formula & symmetry & system & theory & remark & result & observed \\
\hline
ordered Si$_{0.5}$Ge$_{0.5}$ & R$\bar{3}$m, #166 & -0.5% (0001) biaxial strain & GLLB-SC & - & theoretical bandgap 0.64 eV & Si0.5Ge0.5 (alloy, amorphous): optical gap = 1.43 eV (film, hydrogenated a-Si,Ge:H, about 50 at.% Ge, magnetron sputtered, Tauc plot) \\
Ta$_2$NbVO$_{10}$ & Pm, #6 & -2.4% (001) biaxial strain & DFT-r2SCAN & - & atomic volume 13.1 Å3/atom & - \\
Ag3In3Bi2 & Pm & - & DFT-PBEsol & - & mean density of states in a window of roughly ±0.2 eV centred on E$_F$ 0.391 states/eV per atom & - \\
NbWMo$_3$ & Fmm2, #42 & - & revPBE & - & mean density of states in a window of roughly ±0.2 eV centred on E$_F$ 0.520 states/eV per atom & - \\
In$_2$Al$_5$P$_2$Sb$_5$ & Cm, #8 & - & PBE+D4 & - & atomic volume 27.8 Å3/atom & - \\
ScSn$_2$BiO$_6$ & Imm2, #44 & under an applied pressure of 2 GPa & DFT-PBE & - & hole eff. mass (directional harmonic avg.) 0.862 mₑ & - \\
lead metastannate & P4mm, #99 & - & DFT-r2SCAN & - & atomic volume 13.6 Å3/atom & PbSnO3 (Fd-3m): volume = 15.39 Å³/atom (diffraction) \\
InGa2Al2N5 & R3m & -0.8% biaxial strain in the (11-20) plane & DFT-PBEsol & - & hole eff. mass (directional harmonic avg.) 0.639 mₑ; strain energy 1.901 meV per atom; avg. in-plane stress (+ = tension) -3.104 GPa & - \\
InLiP$_2$O$_6$ & C2, #5 & - & DFT-r2SCAN & doubtful: it includes the strain energy of another functional's geometry & formation enthalpy -2.04 eV per atom & - \\
3C-silver & - & - & CHGNet 0.3.0 (machine-learned potential) & - & atomic volume 18.0 Å3/atom & volume = 16.87 Å³/atom (diffraction) \\
tin disulfide & I$\bar{4}$2d, #122 & -3% (100) biaxial strain & DFT (LDA) & - & strain energy 7.731 meV per atom; avg. in-plane stress (+ = tension) -1.640 GPa & - \\
α-germanium telluride & R3m, #160 & - & PET-OMat-S (machine-learned potential) & - & elastic tensor component C$_{44}$ 23.72 GPa; Voigt-Reuss-Hill Poisson ratio ν$_{VRH}$ 0.228; aggregate compressional wave velocity V$_P$ 3.067 km s⁻¹; v$_t$ (polycrystal) 1.820 km s⁻¹; elastic Debye temperature θ$_D$ 196.8 K & Poisson's ratio = 0.25 (rhombohedral, ceramic, 300 K, derived from ultrasonic sound velocities), longitudinal speed of sound = 3.384 km/s (rhombohedral, ceramic, 300 K, ultrasonic flaw detector), transverse speed of sound = 1.74 km/s (polycrystal, 300 K, resonant ultrasound), Debye temperature = 215.3 K (rhombohedral, ceramic, 300 K, from elastic constants, derived from ultrasonic sound velocities) \\
PbCaFeBiO$_6$ & F$\bar{4}$3m, #216 & - & DFT-PBE & - & atomic volume 13.8 Å3/atom & - \\
Au$_3$Mg$_2$ & P$\bar{3}$m1, #164 & - & DFT-r2SCAN & - & mean density of states in a window of roughly ±0.2 eV centred on E$_F$ 0.327 states/eV per atom & - \\
NbIr3 & Pm-3m & at 7.5 GPa & optB88-vdW & - & atomic volume 14.8 Å3/atom & NbIr3 (Pm-3m) at ambient pressure: volume = 14.75 Å³/atom (diffraction) \\
TlSrWNbO$_6$ & F$\bar{4}$3m, #216 & - & DFT-PBE & - & mean density of states in a window of roughly ±0.2 eV centred on E$_F$ 0.256 states/eV per atom & - \\
Li$_5$GaN$_2$Te & P4/mmm, #123 & - & DFT-HSE06 & - & theoretical bandgap 1.36 eV & - \\
ordered Sn$_{0.5}$Ge$_{0.5}$O$_2$ & Cmmm, #65 & - & SevenNet-0 (machine-learned potential) & - & VRH shear modulus G 97.61 GPa; Hill Young's modulus E$_H$ 251.2 GPa; Voigt-Reuss-Hill Poisson ratio ν$_{VRH}$ 0.287; aggregate compressional wave velocity V$_P$ 7.179 km s⁻¹; v$_t$ (polycrystal) 3.924 km s⁻¹; elastic Debye temperature θ$_D$ 583.2 K & - \\
Cd2SeTe & P-4m2 & - & MACE-MPA-0 (machine-learned potential) & - & atomic volume 33.3 Å3/atom & - \\
LaSb$_2$As$_3$ & P$\bar{6}$m2, #187 & +1.5% equibiaxial strain in (10$\bar{1}$0), other strain components zero & DFT (LDA) & - & theoretical bandgap 0.00 eV & - \\
nevskite (bismuth monoselenide) & - & - & PBE+D3(BJ) & - & atomic volume 29.0 Å3/atom & BiSe (Fm-3m): volume = 26.87 Å³/atom (diffraction) \\
Ba$_2$ZrTiO$_6$ & Amm2, #38 & - & PET-MAD-S 1.6+D3(BJ) (machine-learned potential) & without LO-TO splitting & highest Γ-point phonon frequency 703 1/cm & - \\
GaSc$_2$AlB$_2$N$_6$ & Cm, #8 & under uniaxial strain of +1% in the [100] direction & DFT-PBE & - & theoretical bandgap 2.07 eV & - \\
Ag$_2$TaNbO$_6$ & R3, #146 & - & MACE-MPA-0 (machine-learned potential) & - & elastic tensor component C$_{44}$ 29.72 GPa; Voigt-Reuss-Hill Poisson ratio ν$_{VRH}$ 0.357; aggregate compressional wave velocity V$_P$ 4.788 km s⁻¹; v$_t$ (polycrystal) 2.261 km s⁻¹; elastic Debye temperature θ$_D$ 324.8 K & - \\